Calculated properties

We ran DFT (LDA) on tetragonal ordered SnS0.2Se0.8 (I4/mmm, No. 139) (remark: doubtful: it includes the strain energy of another functional's geometry) and found that its formation energy per atom is -0.50 eV per atom.
When the (10-10) surface of NbIrIn (P-62m) (6.7 Å film) is calculated with DFT-HSE06, the density of states N(E) averaged over approximately E_F ± 0.2 eV is 0.571 states/eV per atom.
When CaIrO3-type MgSiO3 is calculated with rigid-ion Morse (force field), the volume is 8.7 A^3/atom. Experimentally, MgSiO3 (Pbca) has a volume of 10.40 Å³/atom (diffraction).
We ran DFT-r2SCAN on a neutral Mn-site vacancy (V_Mn) (site 3 of 3) in rhombohedral BaMnO3 (R3m, No. 160) (30-atom host supercell, chemical potentials taken from the elemental phases) and found that its defect formation energy is 8.42 eV.
We ran DFT-r2SCAN on Rb3KZn2Sn2 (Pm) and found that its hole eff. mass (directional harmonic avg.) is 1.148 m₀.
When CrCoNi2 (P4/mmm) is calculated with DFT (LDA), the density of states N(E) averaged over approximately E_F ± 0.4 eV is 1.343 states/eV per atom, the spin polarization near the Fermi level is 50.11 % and the largest local spin magnetic moment μ_spin is 1.519 μB.
We ran r2SCAN+rVV10 on TaNbSnTe6 (Cm) and found that its volume is 29.1 A^3/atom.
We ran SOGGA on a neutral O interstitial in Mg3RhCu2 (P-3m1) (36-atom cell, from the pure elements) (remark: doubtful: it includes the strain energy of another functional's geometry) and found that its defect formation energy is -3.03 eV.
When the α-PbO2-type MgF2(010) surface (11.1 Å thick film) is calculated with DFT-PBEsol, the surface energy per unit area is 0.77 J m-2.
We ran mBEEF on a neutral Ni vacancy in MgNiO3 (R-3) (40-atom cell) and found that its M_tot per cell is 4.001 μB and its largest local spin magnetic moment μ_spin is 0.685 μB.
When trigonal Mg2Ag3In (P-3m1, No. 164) is calculated with DFT-HSE06, the calculated band gap E_g is 0.00 eV.
We ran HISS on a neutral S vacancy (next to 2 Ti and 1 Zr) in a sheet of Zr2TiS6 (27-atom cell) (remark: doubtful) and found that its electron affinity (EA) is 5.08 eV.
We ran WC on a neutral Cs-site vacancy (V_Cs) in tetragonal Cs2NiCl5 (I4mm, No. 107) (32 atoms per supercell) and found that its M_tot per cell is 3 μB and its largest local spin magnetic moment μ_spin is 0.590 μB.
We ran DFT-HSE06 on O incorporated on the F sublattice (O_F) (next to 1 Al) in Na2MgAlF7 weberite (1 in every 28 substituted) and found that its lattice parameter a is 7.078 angstrom, its b-axis length is 10.04 angstrom, its length of lattice vector c is 7.370 angstrom, its average nearest-neighbor distance at the doped site is 1.880 angstrom and its per-atom volume change ΔV/V_0 is 0.617 %.
When the rhombohedral Ca4Ag2ZnGa(11-20) surface (R-3m, No. 166) (12.8 Å thick film) is calculated with DFT-r2SCAN, the calculated band gap E_g is 0.00 eV.
When Zn incorporated on the Mg sublattice (Zn_Mg) in monoclinic KMgAgSe2 (C2/m, No. 12) (1 in every 6 substituted) is calculated with DFT-r2SCAN, the lattice parameter a is 6.176 angstrom, the b-axis length is 14.16 angstrom, the length of lattice vector c is 6.304 angstrom, the average bond length at the dopant site (4 nearest neighbors) is 2.509 angstrom and the per-atom volume change ΔV/V_0 is -0.612 %.
We ran DFT-PBEsol on ZrNi2Si2 (Fmmm) and found that its density of states N(E) averaged over approximately E_F ± 0.4 eV is 0.607 states/eV per atom.
When the orthorhombic La3Al2Sn2(010) surface (Immm, No. 71) (9.1 Å thick film) is calculated with DFT-r2SCAN, the workfunction is 3.48 eV.
We ran HSEsol on the orthorhombic Pd8AgZn2(001) surface (Immm, No. 71) (11.9 Å thick film) and found that its calculated band gap E_g is 0.00 eV.
When a sheet of rhombohedral BiSbTe3 (R3m, No. 160) (2 monolayers) is calculated with r2SCAN+D3(BJ) (remark: doubtful), the electron affinity (EA) is 4.28 eV.
We ran DFT-HSE06 on ZrPtZn2 (F-43m) and found that its density of states N(E) averaged over approximately E_F ± 0.4 eV is 0.324 states/eV per atom.
We ran r2SCAN+SOC on trigonal Hf2CuZn6 (P-3m1, No. 164) and found that its density of states N(E) averaged over approximately E_F ± 0.4 eV is 0.571 states/eV per atom.
We ran HSE03 on triclinic Nb5Au (P-1, No. 2) and found that its volume is 17.8 A^3/atom.
We ran DFT-PBEsol on the orthorhombic CaPd2Sn(100) surface (Pna21, No. 33) (11.2 Å thick film) and found that its workfunction is 3.39 eV.